Computed values

Crystal, Symmetry, Case, Functional, Remark, Result, measured
Al2NP, No. 115, "-2.4% [100] uniaxial strain, lateral dimensions fixed", LDA, -, "energy relative to the unstrained cell 5.379 meV/atom; uniaxial stress, positive in tension -4.926 GPa; Drude plasma energy (mean over directions) 2.041 eV; resistivity times mean free path, ρλ (mean over directions) 56.49 10⁻¹⁶ Ω m²", -
I6K2RbSc, No. 146, -, SevenNet-l3i5 (machine-learned potential), without LO-TO splitting, highest zone-center phonon frequency 181 cm-1, -
ordered GaP0.8Sb0.2, No. 119, -, r2SCAN, -, density 4.527 g/cm³; mean distance to the nearest neighbour 2.402 Å; lattice constant a 3.952 Å; lattice constant c 27.92 Å; mean distance from the P site to its 4 nearest neighbours 2.383 Å, -
Al4AsInP4, No. 160, under uniaxial strain of +2% in the [1-100] direction, GFN1-xTB (tight binding), -, volume 22.6 Å³/atom, -
GaOSc3, No. 221, -, PBEsol, -, Poisson's ratio (Hill average) 0.232; longitudinal speed of sound in a polycrystal 6.834 km/s; transverse speed of sound in a polycrystal 4.037 km/s; elastic Debye temperature 528.6 K, -
MnCo2Sn3, Cmmm, -, HSEsol, doubtful: it relaxed to a cell whose proportions differ from the given one's by over 8%; without LO-TO splitting, highest zone-center phonon frequency 268 cm-1, -
sphalerite-type CdTe, -, under uniaxial strain of -0.8% in the [110] direction, r2SCAN, -, "energy relative to the unstrained cell 0.283 meV/atom; uniaxial stress, positive in tension -0.321 GPa", -
AlGa3P2Sb2, No. 160, -, PBEsol, -, lowest optical phonon at the zone centre (negative if imaginary) 38.68 cm⁻¹, -
CaN2Ta, No. 166, -, r2SCAN, -, calculated band gap 0.00 eV, -
MgNSY, No. 123, -, PBEsol, without LO-TO splitting, highest zone-center phonon frequency 383 cm-1, -
B2InP3, No. 156, -, PBEsol, -, lowest optical phonon at the zone centre (negative if imaginary) 37.74 cm⁻¹, -
AsTe2, No. 12, -, r2SCAN, -, shortest distance from Te to its first shell of neighbours 2.612 Å; longest distance from Te to its first shell of neighbours 3.251 Å, -
RbNa2SbO4, I-42m, "+3% biaxial strain in the (001) plane, other dimensions held", r2SCAN, without LO-TO splitting, highest zone-center phonon frequency 702 cm-1, -
AlBa2NbO6, No. 225, "+2.4% [111] uniaxial strain, lateral dimensions fixed", WC, -, calculated smallest direct gap 2.912 eV, -
Ga2MgSe3Te, No. 1, -, SevenNet-0+D3(BJ) (machine-learned potential), -, shear modulus (Hill average) 16.42 GPa; Young's modulus (Hill average) 43.36 GPa; Poisson's ratio (Hill average) 0.320; longitudinal speed of sound in a polycrystal 3.587 km/s; transverse speed of sound in a polycrystal 1.846 km/s; elastic Debye temperature 207.8 K, -
F5Fr2NbO, No. 107, "-4.5% [100] uniaxial strain, lateral dimensions fixed", r2SCAN, without LO-TO splitting, highest zone-center phonon frequency 890 cm-1, -
Au2Ge2Y, No. 139, -, PBEsol, -, volume 19.4 Å³/atom, -
Au2Ge2La, No. 139, -, r2SCAN, -, formation energy -0.65 eV/atom, -
Cd3HgSe5TeZn2, No. 8, -, optPBE-vdW, -, energy of mixing from Cd3HgZn2Te6 and Cd3HgZn2Se6 in the Cm structure 6.096 meV/atom, -
GaKSi, No. 187, -, PBEsol, -, calculated band gap 0.16 eV, -
c-AsB, -, at 6 GPa, AM05, -, volume 13.1 Å³/atom, AsB (F-43m) at ambient pressure: volume 13.63 Å³/atom (diffraction)
NaPoTeY, No. 166, -, DSH, -, calculated band gap 1.81 eV, -
AgBa2Cd2CuS5, No. 8, -, PET-OMAD-S+D3(BJ) (machine-learned potential), -, bulk modulus 53 GPa, -
Au3PS4, No. 215, -, r2SCAN, without LO-TO splitting, highest zone-center phonon frequency 425 cm-1, -